{"compound": "La2InGa", "space_group": "P4/mmm, #123", "method": "r²SCAN", "density of states within about 0.2 eV of the Fermi level [states/eV per atom]": 0.509, "mean Fermi velocity [10⁵ m/s]": 3.982}
{"compound": "HfZr3Sb2As2", "space_group": "P3m1", "method": "optB86b-vdW", "density of states within about 0.4 eV of the Fermi level [states/eV per atom]": 0.331}
{"compound": "TiNiSb(110)", "space_group": "F-43m, #216", "system": "6.2 Å film", "method": "HISS", "remark": "doubtful: it includes the strain energy of another functional's geometry", "surface energy [J/m²]": 1.37}
{"compound": "ScAgZn2(110)", "space_group": "Fm-3m, #225", "system": "4.5 Å film", "method": "PET-OMat-S (machine-learned potential)", "surface energy [J/m²]": 1.01}
{"compound": "Rh3CuNi4", "space_group": "Cmmm, #65", "method": "GGA-PBEsol", "volume [Å³ per atom]": 11.8}
{"compound": "Ga4Al2N3AsP2", "space_group": "R3, #146", "method": "SevenNet-l3i5 (machine-learned potential)", "shear modulus (Hill average) [GPa]": 25.90, "Young's modulus (Hill average) [GPa]": 69.84, "elastic constant C11 [GPa]": 101.2, "elastic constant C12 [GPa]": 56.09, "elastic constant C13 [GPa]": 57.16, "elastic constant C33 [GPa]": 163.3}
{"compound": "Rb2ZrCl4Br2(101)", "space_group": "I4/m, #87", "system": "17.9 Å film", "method": "GAM", "ionization energy [eV]": 6.65}
{"compound": "Pb4S3Se", "space_group": "Pmmm", "system": "neutral S-on-Se antisite, 32-atom cell", "method": "r²SCAN+rVV10", "mean outward shift of the defect site's first shell of neighbours [Å]": -0.044, "largest shift of a host atom [Å]": 0.045}
{"compound": "InAuCuBi", "space_group": "P3m1", "system": "neutral Au vacancy, 36-atom cell, from the pure elements", "method": "PET-OMat-S (machine-learned potential)", "formation energy [eV]": 0.85}
{"compound": "ZrTe5", "space_group": "Cmcm", "method": "HSE", "calculated gap between filled and empty levels [eV]": 0.076}
{"compound": "Hf10PtSb5", "space_group": "C2, #5", "system": "neutral H interstitial, 32-atom cell", "method": "r²SCAN+SOC", "density of states within about 0.4 eV of the Fermi level [states/eV per atom]": 0.556}
{"compound": "NaGeBiTe3", "space_group": "P3m1, #156", "method": "r²SCAN", "hole mass (harmonic mean over directions) [m_e]": 0.466}
{"compound": "TaW3Se5Te3", "space_group": "Pm", "system": "neutral Ta-on-W antisite (next to 3 Se and 3 Te), 24-atom cell, from the pure elements", "method": "BEEF-vdW", "remark": "doubtful: it includes the strain energy of another functional's geometry", "formation energy [eV]": -0.71}
{"compound": "TiO2(B)", "space_group": "C2/m", "experimental value": "TiO2 (P42/mnm): exciton binding 0.004 eV (by wavelength-modulated optical absorption, on a single crystal); TiO2 (anatase, I41/amd): refractive index 2.55 (visible)", "method": "HSE06+BSE", "binding energy of the lowest direct exciton [eV]": 0.557, "energy of the lowest bright exciton [eV]": 4.073, "refractive index at 589 nm with excitons": 2.458}
{"compound": "Mn3Fe3Ge2", "space_group": "P-6m2", "method": "r²SCAN", "lattice constant a [Å]": 5.319, "lattice constant c [Å]": 4.261}
{"compound": "potassium metaniobate", "space_group": "P4mm, #99", "system": "Ru atom occupying a Nb lattice site, 1 in 8", "method": "TASK", "net spin moment of the cell [μB]": 3.007, "largest spin moment on one atom [μB]": 1.961}
{"compound": "molybdenum diphosphide(100)", "space_group": "Cmc2_1, #36", "system": "9.4 Å film", "method": "MS-PBEl", "density of states within about 0.2 eV of the Fermi level [states/eV per atom]": 0.603}
{"compound": "NbV2C2(11-20)", "space_group": "R-3m, #166", "system": "6.0 Å film", "method": "r²SCAN", "surface energy [J/m²]": 3.30}
{"compound": "RaO", "system": "(11-20) film, about 12 Å thick", "method": "TASK", "ionization energy [eV]": 1.39}
{"compound": "Sc2GaAlO6", "space_group": "R-3, #148", "method": "GGA-PBEsol", "calculated band gap [eV]": 4.67}
{"compound": "calcite CaCO3", "space_group": "R-3c", "method": "RS-DDH", "calculated widest gap near the Fermi level [eV]": 9.171, "calculated gap between filled and empty levels [eV]": 9.171}
{"compound": "Ca2Cu3Ge", "space_group": "P6_3/mmc, #194", "system": "Si atom occupying a Ge lattice site, 1 in 6", "method": "r²SCAN", "lattice constant a [Å]": 5.333, "lattice constant c [Å]": 8.439, "mean distance from the doped site to its 6 nearest neighbours [Å]": 2.561, "change in volume per atom [%]": -0.388}
{"compound": "RbScTe2", "space_group": "P63/mmc", "system": "(11-20) surface, 6.4 Å film", "method": "HISS+SOC", "electron affinity [eV]": 2.62}
{"compound": "RuCoNi", "space_group": "Pmm2, #25", "method": "vdW-DF-cx", "density of states within about 0.2 eV of the Fermi level [states/eV per atom]": 1.305, "spin polarisation near the Fermi level [%]": -26.52, "largest spin moment on one atom [μB]": 1.531}